GaNb₅Zr₂ in P4/mmm
functional: DFT-PBE
V/N: 18.9 Å3/atom

C15 NdPt₂
functional: DFT-PBE
E_f: -1.03 eV per atom
measured: formation enthalpy -293.8 kJ/mol, or -1.015 eV/atom (powder, direct synthesis calorimetry)

ordered ZrI₀.₅Br₁.₅ in Pm
functional: DFT-HSE06
computed band-gap energy: 0.64 eV

Li2Ga2O(BO3)2 in Ama2
functional: DFT-r2SCAN
V/N: 11.9 Å3/atom

Rh₂Sr in Fd3̄m
functional: DFT-r2SCAN
bulk modulus: 118 GPa

NiP₂Si in Immm
functional: DFT-r2SCAN
E_f: -0.20 eV per atom

Bi₂MnSc in P3̄m1
functional: r2SCAN with spin-orbit coupling in second variation
magnetic anisotropy energy density K calculated with the r²SCAN functional: 2.13 MJ/m³
magnetic anisotropy energy (MAE) per magnetic atom calculated with the r²SCAN functional: 1.380 meV
r2SCAN orbital moment on the atom with the largest magnetic moment: 0.059 μB

Th5Pt2In4 in Pbam
functional: DFT-PBEsol
ρ_calc: 11.79 g/cc
total DOS at the Fermi energy: 0.73 per eV per atom

Ca₂Mn₄Si₄Th in Immm
functional: DFT-r2SCAN
largest atomic magnetic moment: 3.73 μB
saturation magnetization: 0.00 T
spin polarization ratio at the Fermi energy (absolute value): 0.0 %
FM stabilisation energy against the most favourable competing order: -162 meV per magnetic atom

Li5OsO6 in C2/m
functional: DFT-r2SCAN
computed direct gap E_g^dir: 0.24 eV

Cl₅IO in Cm
functional: r2SCAN+D4
E_f: -0.16 eV per atom

Co₂Li₃O₁₁P₃ in P1
functional: r2SCAN+U
V/N: 12.0 Å3/atom

Cl₆MnNiTl₂ in P4/mmm
functional: r2SCAN+U
V/N: 24.0 Å3/atom

CsInP₂ in C222₁
functional: r2SCAN+rVV10
V/N: 30.3 Å3/atom

Ir₂TaZr in Cmcm
functional: DFT-PBE
net spin moment: 0.00 Bohr magnetons per atom

O₆PaTiU in Pc
functional: DFT-r2SCAN
net spin moment: 0.33 Bohr magnetons per atom